Simulation summary

r2SCAN+D3 run on EuF3 (Pnma) finished: volume = 12.6 Å³/atom [observed: volume = 12.74 Å³/atom (diffraction)]
r2SCAN+D3 run on LaIn3 intermetallic (Pm-3m, cubic) finished: volume = 26.5 Å³/atom
rVV10 run on B27 FeB finished: volume = 8.0 Å³/atom [observed: volume = 8.23 Å³/atom (300 K, diffraction)]
vdW-DF-cx run on L12 YPt3 finished: volume = 16.9 Å³/atom [observed: volume = 16.93 Å³/atom (diffraction)]
HSE06+D3 run on monoclinic Al2Mo3O12 (remark: D3 may have made this false) finished: volume = 14.3 Å³/atom
HSE06+D3 run on spinel MnCr2S4 (remark: D3 may have made this false) finished: volume = 18.0 Å³/atom [observed: volume = 18.45 Å³/atom (diffraction)]
PET-OMat (a learned potential that was trained on PBE), at its own relaxed structure and not DFT's run on rock-salt AgCl finished: volume = 22.0 Å³/atom [observed: volume = 21.33 Å³/atom (diffraction)]
revPBE run on BaMnO3 (P63mc) finished: volume = 14.4 Å³/atom [observed: BaMnO3 (P63/mmc): volume = 13.54 Å³/atom (diffraction)]
r2SCAN+rVV10 run on CaZn2P2 (calcium zinc phosphide) (P-3m1, trigonal) finished: volume = 18.8 Å³/atom [observed: volume = 19.31 Å³/atom (diffraction)]
revPBE+D3 run on Cs2ZnGe3Se8 (P2_12_12_1, orthorhombic) finished: volume = 29.2 Å³/atom [observed: volume = 30.14 Å³/atom (293 K, diffraction)]
vdW-DF2 run on LiBa4Ga5Se12 (lithium barium gallium selenide) (P-42_1c, tetragonal) finished: volume = 30.8 Å³/atom [observed: volume = 27.35 Å³/atom (93 K, diffraction)]
DFT-PBE run on MoBr3 (molybdenum bromide) (Pmmn, orthorhombic) finished: volume = 37.5 Å³/atom [observed: volume = 28.53 Å³/atom (diffraction)]
B3LYP run on EuO (Fm-3m) finished: volume = 17.4 Å³/atom [observed: volume = 17.01 Å³/atom (diffraction)]
DFT-PBEsol run on calcite-type VBO3 finished: volume = 8.8 Å³/atom [observed: volume = 8.64 Å³/atom (diffraction)]
r2SCANh run on rock-salt BaSe (Fm-3m) finished: volume = 36.7 Å³/atom [observed: volume = 35.94 Å³/atom (diffraction)]
BEEF-vdW run on monazite-type EuPO4 finished: volume = 12.7 Å³/atom [observed: volume = 11.57 Å³/atom (diffraction)]